PBEsol run on Cu2GaAlS4 in C2, monoclinic (remark: doubtful: it relaxed to a cell whose proportions differ from the given one's by over 8%) finished: volume = 18.1 Å^3/atom
PBEsol run on beta-Fe2PO5 (remark: not the ground state) finished: volume = 11.2 Å^3/atom [expt.: volume = 11.13 Å³/atom (17 K, diffraction)]
HSE06 run on Cs4Au2AsP in Amm2, orthorhombic, under uniaxial strain of -0.8% in the [100] direction finished: volume = 36.6 Å^3/atom
MACE-MPA-0 (machine-learned potential) run on zinc-blende Si0.5Ge0.5 in F-43m, cubic, under uniaxial strain of -1.2% in the [001] direction finished: volume = 21.6 Å^3/atom